Calculated properties

compound  space group  system  functional  remark  result  measured
copper mercury tin sulfide Cu₂HgSnS₄  I-42m, #121  under uniaxial strain of -1% in the [110] direction  r2SCAN+SOC  -  strain energy 0.494 meV/atom; axial stress under uniaxial loading (tensile positive) -0.742 GPa  -
BeHF  I2₁2₁2₁, #24  -3% equibiaxial strain in (100), other strain components zero  DFT-r2SCAN  -  lowest optical phonon frequency at Γ (imaginary shown as negative) 137.8 1/cm; ⟨ε∞⟩ 2.132; n∞ (orientational average) 1.460  -
ordered ZrPtGe₀.₅Sn₀.₅  R3m, #160  -  DFT-PBEsol  without LO-TO splitting  highest Γ-point phonon frequency 232 1/cm  -
ordered Rb₀.₅Na₀.₅CdP  P4mm, #99  -  r2SCAN+D4  -  average electron effective mass 0.12 m₀  -
Pt₂Cu₃ intermetallic  R-3m, #166  +2.4% equibiaxial strain in (0001), other strain components zero  DFT-PBEsol  without LO-TO splitting  highest Γ-point phonon frequency 234 1/cm  -
CaRh2GaSi  I4mm  -  DFT (LDA)  -  mean atomic volume 17 A^3/atom  -
La2CdAl7  P4mm  -  PET-OMAD-S (machine-learned potential)  -  lowest optical phonon frequency at Γ (imaginary shown as negative) 39.05 1/cm  -
TiZr₂S₃H₃I₃  Cm, #8  -  r2SCAN+D3(BJ)  -  mean atomic volume 19 A^3/atom  -
ordered Zn₀.₅Cd₀.₅S₀.₅Se₀.₅  Cm, #8  -  DFT-PBEsol  doubtful  low-frequency dielectric constant 10  -
rhodium niobium oxide RhNbO₄  Cmmm, #65  -  PET-OMat-S (machine-learned potential)  -  mean atomic volume 12 A^3/atom  -
barium calcium selenide Ba₂CaSe₃  P-3m1, #164  at the lattice parameters of Ba₂CaTe₃  r2SCAN0  -  calculated smallest valence-to-conduction band gap at the same k-point 4.031 eV  -
InCdPS  R3m, #160  under uniaxial strain of -2.4% in the [0001] direction  PET-OMAD-S (machine-learned potential)  -  strain energy 3.941 meV/atom; axial stress under uniaxial loading (tensile positive) -2.077 GPa  -
TaNi3  Pm-3m  -  DFT-PBEsol  without LO-TO splitting  highest Γ-point phonon frequency 243 1/cm  -
Sn2TeS6  P-31m  -  r2SCAN+D3(BJ)  -  reciprocal of the direction-averaged inverse hole effective mass 1.475 m₀  -
Sn4SSe3  R-3m  -  DFT-r2SCAN  -  lowest optical phonon frequency at Γ (imaginary shown as negative) -59.22 1/cm  -
AgCaGeSi₂  I4mm, #107  -  MS2  -  electronic DOS in a window of about ±0.2 eV centered on the Fermi energy 0.222 states/eV per atom  -
Y2PtAg  Fm-3m  -  DFT-r2SCAN  -  bulk modulus 97 GPa  -
Ga₃In₃Sb₂P₄  Cm, #8  -  DFT-r2SCAN  -  mean separation ⟨d⟩ between phosphorus and its 4 closest neighbors 2.482 angstrom  -
CH₃Cl  Cmc2₁, #36  at a pressure of 3 GPa  HSE06+D3  -  length of lattice vector a 5.916 angstrom; lattice parameter b 4.733 angstrom; lattice parameter c 7.084 angstrom; mass per unit volume 1.690 g/cm³; mean distance to the closest neighbouring atom 1.220 angstrom; shortest center-to-vertex distance in the Cl coordination polyhedron 1.766 angstrom  -
InNaRb₂I₃Cl  Pm, #6  -  DFT-r2SCAN  -  mean atomic volume 41 A^3/atom  -
Zn3Sc2O6  R3m  -  PET-OMat-S (machine-learned potential)  -  Hill shear modulus 52.51 GPa; polycrystalline Young's modulus (Hill) 140.2 GPa; elastic tensor component C11 232.1 GPa; elastic tensor component C12 131.3 GPa; elastic tensor component C13 82.75 GPa; elastic tensor component C33 221.2 GPa  -
Ag₉Cu intermetallic  P4/mmm, #123  -  EAM (force field)  -  Hill shear modulus 31.60 GPa; polycrystalline Young's modulus (Hill) 86.33 GPa; elastic tensor component C11 163.0 GPa; elastic tensor component C12 65.60 GPa; elastic tensor component C13 96.52 GPa; elastic tensor component C33 124.8 GPa  -
SrPdMg intermetallic  P-6m2, #187  -  DFT-PBEsol  without LO-TO splitting  highest Γ-point phonon frequency 262 1/cm  -
scandium copper germanide ScCuGe  P-62m, #189  -  DFT-r2SCAN  -  length of lattice vector a 6.499 angstrom; lattice parameter c 3.961 angstrom; mass per unit volume 6.228 g/cm³; mean distance to the closest neighbouring atom 2.600 angstrom  a = 6.518 Å (Guinier powder X-ray diffraction)